| Formula | Symmetry | Functional | Remark | Result | expt. |
|---|---|---|---|---|---|
| Cr2GaC | P63/mmc | vdW-DF-cx | - | spin moment at the Cr site 0.43 μB | - |
| tetragonal chromium silicide Cr$_5$Si$_3$ | I4/mcm | r2SCAN+D4 | - | spin moment at the Cr site 2.26 μB; spin moment at the Si site 0.01 μB | - |
| AlB2-type CrB2 | P6/mmm | r2SCAN+D3 | - | spin moment at the Cr site 1.85 μB | ordered moment 0.5 μB (hexagonal C32 (AlB2-type), single crystal, for Cr, neutron scattering) |
| monoclinic chromium chloride CrCl$_3$ | C2/m | MS2 | - | spin moment at the Cr site 2.64 μB | CrCl3 (hexagonal): ordered moment 2.7 μB (for Cr, neutron diffraction) |
| Sr3Cr2O8 | R-3m | BLYP | - | spin moment at the Cr site 0.73 μB | - |
| orthorhombic chromium chloride CrCl$_2$ | Pnnm | r2SCAN+D3 | D3 may have made this false | spin moment at the Cr site 3.39 μB | ordered moment 3.86 μB (distorted rutile, for Cr) |
| rhombohedral chromium fluoride CrF$_3$ | R$\bar{3}$c | PBE+U | - | spin moment at the Cr site 2.41 μB | ordered moment 3 μB (rhombohedral VF3 type, for Cr, neutron diffraction) |
| kosmochlor (NaCrSi$_2$O$_6$) | - | BLYP | - | spin moment at the Cr site 2.37 μB | ordered moment 2.3 μB (for Cr) |
| cubic Cr$_3$Ir intermetallic | Pm$\bar{3}$n | BLYP | - | spin moment at the Cr site 1.25 μB | - |
| spinel CdCr$_2$O$_4$ | - | PBE0 | - | spin moment at the Cr site 2.49 μB | - |
| cubic mercury chromium sulfide HgCr$_2$S$_4$ | Fd$\bar{3}$m | PBEsol | - | spin moment at the Cr site 2.64 μB | ordered moment 2.71 μB (for Cr, 4.2 K) |
| orthorhombic Cr$_2$SiO$_4$ | Fddd | LDA | it relaxed far from the starting structure | spin moment at the Cr site 1.24 μB | - |
| CrOCl | Pmmn | B3LYP | it relaxed far from the starting structure | spin moment at the Cr site 2.48 μB | - |
| spinel CdCr2Se4 | Fd-3m | rev-vdW-DF2 | - | spin moment at the Cr site 2.85 μB | - |
| ZnCr2Se4 | Fd-3m | r²SCAN | - | spin moment at the Cr site 2.91 μB | ordered moment 3 μB (for Cr, 4.2 K) |
| rhombohedral Cr$_2$(SO$_4$)$_3$ | R$\bar{3}$ | rVV10 | - | spin moment at the Cr site 2.35 μB | - |